DFT results

Task: estimate the PBEsol result for a (110)-oriented surface of calcium pyroniobate (space group C2/m, No. 12) (10.9 Å thick film).
Answer: ionization potential (IP) 6.67 eV

Q: What does r2SCAN+rVV10 give for a (11-20)-oriented surface of CsInVCl$_{6}$ (space group P312, No. 149) (9.8 Å thick film) (remark: not the ground state; doubtful: the cell's symmetry or starting geometry may have kept it from a lower structure)?
A: The highest spin magnetic moment among all atomic sites is 2.455 μ_B.

Q: What does SCAN+rVV10 give for a neutral O vacancy (4-fold site) in Li$_{2}$HfTeO$_{6}$ (space group R3, No. 146) (70-atom supercell)?
A: The theoretical largest eigenvalue gap in the neighborhood of the Fermi level is 2.794 eV and the theoretical ε(lowest unoccupied) − ε(highest occupied) is 2.794 eV.
When undoped Li2HfTeO6 (R3) is measured, the band gap is 3.98 eV (powder).

Q: What does HSE06+D3 give for a 2D sheet of In$_{3}$GaTe$_{2}$Se$_{2}$ (space group Pm, No. 6) (number of layers: 1)?
A: The theoretical energy gap is 1.89 eV.

Task: estimate the PET-OMAD-S (machine-learned potential) result for a neutral Sc vacancy in ScRh3B4 (space group P63/m) (32-atom cell, from the pure elements).
Answer: formation energy E$_{f}$ 4.17 eV

Task: estimate the r²SCAN result for a (010)-oriented surface of beta-RhBi$_{2}$ (12.8 Å thick film).
Answer: surface energy γ 0.73 J m-2

Q: What does r2SCAN+rVV10 give for a (10-10)-oriented surface of Ti$_{2}$ZnAl$_{3}$ (space group P6$_{3}$/mmc, No. 194) (4.4 Å thick film)?
A: The DOS near E$_{F}$ (about ±0.2 eV) is 0.708 states/eV per atom.

Task: estimate the PBEsol result for AgCu$_{2}$Al (space group Pmmn, No. 59) (remark: without LO-TO splitting).
Answer: highest phonon wavenumber at q = 0 (without LO–TO splitting) 288 cm^-1

Task: estimate the HISS result for stannite Cu$_{2}$CdSnTe$_{4}$ (remark: doubtful).
Answer: theoretical largest eigenvalue gap in the neighborhood of the Fermi level 0.974 eV

Q: What does PBEsol give for Zr$_{4}$AuGa (space group P4/mcc, No. 124)?
A: The lowest Γ-point phonon frequency excluding acoustic modes (imaginary reported as negative) is 75.27 cm^-1.

Q: What does HSE06 give for a neutral F vacancy (site 1 of 3) in MgMoF$_{5}$ (space group C2/c, No. 15) (28-atom supercell) (remark: not the ground state)?
A: The highest spin magnetic moment among all atomic sites is 2.621 μ_B.

Q: What does HSE06 give for a (100)-oriented surface of Sc$_{2}$RuZn$_{4}$ (space group P4/nmm, No. 129) (6.7 Å thick film) (remark: doubtful: it includes the strain energy of another functional's geometry)?
A: The surface energy γ is 1.42 J m-2.

Task: estimate the HSE06 result for N substituting for O (site 5 of 8) in Mg2Sc3GaO8 (space group Cm) (1 in 16).
Answer: theoretical ε(lowest unoccupied) − ε(highest occupied) 2.413 eV, total magnetic moment per cell 1 μ_B and highest spin magnetic moment among all atomic sites 0.547 μ_B

Q: What does PBEsol give for V$_{5}$S$_{4}$ (space group I4/m, No. 87)?
A: The DOS near E$_{F}$ (about ±0.4 eV) is 0.615 states/eV per atom.

Task: estimate the PBEsol result for Al substituting for Zn (next to 2 Pt and 1 Zn) in Y2PtZn3 (space group Pmm2) (1 in 24).
Answer: substitution energy E$_{sub}$ -0.23 eV

Task: estimate the SOGGA result for a sheet of VNi2Te3 (space group P21/m) (2 layers).
Answer: DOS near E$_{F}$ (about ±0.2 eV) 0.652 states/eV per atom